Calculated properties

tetragonal Be4ZnSe5 [I-4m2] was studied in DFT-HSE06 (remark: doubtful), where its conduction-band effective mass equals 0.39 m_e. L10 NbIr (+2% uniaxial strain along [001]) was studied in DFT-r2SCAN, where its optical reflectivity at a wavelength of 589 nm equals 55.85 %, its optical constant n at 193 nm equals 1.289 and its Im(ñ) at 193 nm equals 2.821. Sr4TeSe3 [Imma] was studied in DFT-HSE06, where its volume equals 32.5 A^3/atom. Within SevenNet-0 (machine-learned potential), trigonal AcMnTeO6 [P-31m] (remark: not the ground state) is found to have a shear modulus (VRH average) of 28.88 GPa, a Young's modulus (Voigt–Reuss–Hill average) of 78.13 GPa, a frequency of the highest optical mode at Γ in the computed cell of 580.2 cm-1, an energy relative to the ordered P312 structure of 174.2 meV/atom, a Voigt-Reuss-Hill Poisson ratio ν_VRH of 0.353 and a v_L (polycrystal) of 4.513 km s⁻¹. ScTiZr6 [P-6m2] was studied in DFT-PBEsol, where its volume equals 21.7 A^3/atom. Within r²SCAN+D3(BJ), tetragonal germanium disulfide [P42/nmc] (at 2 GPa) is found to have a direction-averaged hole mass m_h (harmonic mean) of 1.158 m_e. monoclinic Hg3Zn2Te5 [Cm] was studied in PET-OMat-S (machine-learned potential), where its shear modulus (VRH average) equals 16.11 GPa, its Young's modulus (Voigt–Reuss–Hill average) equals 42.03 GPa, its Voigt-Reuss-Hill Poisson ratio ν_VRH equals 0.304, its v_L (polycrystal) equals 2.913 km s⁻¹, its S-wave velocity of the polycrystalline material equals 1.546 km s⁻¹ and its elastic Debye temperature θ_D equals 159.2 K. Within DFT-r2SCAN, orthorhombic silver metasilicate [P212121] is found to have a volume of 13.4 A^3/atom. In experiments on it, the volume is 13.35 Å³/atom (diffraction). Within DFT-r2SCAN, orthorhombic Ta2W3N5 [Amm2] (+1% biaxial strain in the (001) plane) is found to have a distance from N to its farthest first-shell neighbor of 2.241 angstrom and an out-of-plane strain normal to (001) of -0.636 %. trigonal Ba2CdZnO2S2 [P3m1] was studied in LDA+U, where its volume equals 21.1 A^3/atom. tetragonal BaSrAu2S2Cl2 [P4mm] was studied in PET-MAD-S 1.6 (machine-learned potential) (remark: without LO-TO splitting), where its maximum zone-center phonon frequency (no LO-TO splitting) equals 243 cm-1. tetragonal MgCoAgIn [P-42m] was studied in MACE-MPA-0 (machine-learned potential), where its enthalpy of formation equals 0.02 eV atom⁻¹. Within LDA+U, monoclinic cesium uranyl chloride [C2/m] (+2.25% biaxial strain in the (001) plane) (remark: doubtful) is found to have a direction-averaged hole mass m_h (harmonic mean) of 4.119 m_e. Within MS2, hexagonal SrCd3Ga2 [P6/mmm] is found to have a volume of 23.3 A^3/atom. rhombohedral Cd2Zn2S3Se [R3m] was studied in DFT-r2SCAN, where its conduction-band effective mass equals 0.16 m_e. Within SevenNet-0 (machine-learned potential), MgHg2SeTe2 [Immm] is found to have an enthalpy of formation of -0.33 eV atom⁻¹. Within PET-MAD-S 1.6+D3(BJ) (machine-learned potential), rhombohedral BaSrTl2I6 [R3] is found to have a shear modulus (VRH average) of 2.65 GPa, a Young's modulus (Voigt–Reuss–Hill average) of 7.51 GPa, a single-crystal elastic constant C11 of 19.11 GPa, a single-crystal elastic constant C12 of 15.08 GPa, a single-crystal elastic constant C13 of 13.21 GPa and a single-crystal elastic constant C33 of 15.70 GPa. LaZrN2 [R-3m] was studied in SCAN (remark: doubtful: it includes the strain energy of another functional's geometry), where its enthalpy of formation equals -1.83 eV atom⁻¹. Within SevenNet-l3i5 (machine-learned potential), triclinic InSbSe4 [P-1] is found to have a volume of 27.7 A^3/atom. orthorhombic Cd2SnGeAs4 [Aem2] was studied in DFT-r2SCAN, where its energy relative to the ordered I-42m structure equals -3.020 meV/atom. Within MACE-MPA-0 (machine-learned potential), GdInSe2 [R-3m] (remark: without LO-TO splitting) is found to have a maximum zone-center phonon frequency (no LO-TO splitting) of 158 cm-1. Rb2O8IBr [I-4m2] (at 7.5 GPa) was studied in HSE06+BSE, where its E_B of the lowest-lying direct exciton equals 2.439 eV and its lowest optically allowed excitonic transition energy equals 3.478 eV. rhombohedral gallium [R-3m] (-1.5% biaxial strain in the (0001) plane) was studied in PET-MAD-S 1.6 (machine-learned potential), where its strain-induced change in total energy equals 3.484 meV/atom and its half-trace of the in-plane stress tensor (compression negative) equals -1.786 GPa. orthorhombic selenium dioxide [P212121] (+1.2% shear strain between [100] and [001]) was studied in DFT (LDA), where its theoretical energy gap equals 3.33 eV.